{"formula": "GdRh₃B₂", "sg": "P6/mmm", "xc": "a learned potential, at 300 K with vibrations, on a structure that the potential relaxed and DFT didn't", "MLIP atomic volume at 300 K with phonon contributions [Å³ per atom]": 13.14, "experimental value": "volume 13.11 Å³/atom (diffraction)"}
{"formula": "Y₃Tc", "sg": "Pnma", "xc": "a learned potential, at 300 K with vibrations, on a structure that the potential relaxed and DFT didn't", "MLIP atomic volume at 300 K with phonon contributions [Å³ per atom]": 26.77}
{"formula": "Zr₅Ir₃B", "sg": "P6₃/mcm", "xc": "a learned potential, at 300 K with vibrations, on a structure that the potential relaxed and DFT didn't", "MLIP atomic volume at 300 K with phonon contributions [Å³ per atom]": 17.51}
{"formula": "V5Ni4P4", "sg": "I4/m", "xc": "a learned potential, at 300 K with vibrations, on a structure that the potential relaxed and DFT didn't", "MLIP atomic volume at 300 K with phonon contributions [Å³ per atom]": 11.85}
{"formula": "copper(I) sulfide", "sg": "Fm3̄m", "xc": "a learned potential, at 300 K with vibrations, on a structure that the potential relaxed and DFT didn't", "MLIP atomic volume at 300 K with phonon contributions [Å³ per atom]": 14.55, "experimental value": "Cu2S (P43212): volume 15.02 Å³/atom (diffraction)"}
{"formula": "Hf₂Os₃Al₉", "sg": "Cmcm", "xc": "a learned potential, at 300 K with vibrations, on a structure that the potential relaxed and DFT didn't", "MLIP atomic volume at 300 K with phonon contributions [Å³ per atom]": 15.86}
{"formula": "Pd₇Ga₃", "sg": "C2/m", "xc": "a learned potential, at 300 K with vibrations, on a structure that the potential relaxed and DFT didn't", "MLIP atomic volume at 300 K with phonon contributions [Å³ per atom]": 14.48}
{"formula": "Ho2TcIn", "sg": "Fm-3m", "xc": "a learned potential, at 300 K with vibrations, on a structure that the potential relaxed and DFT didn't", "MLIP atomic volume at 300 K with phonon contributions [Å³ per atom]": 22.34}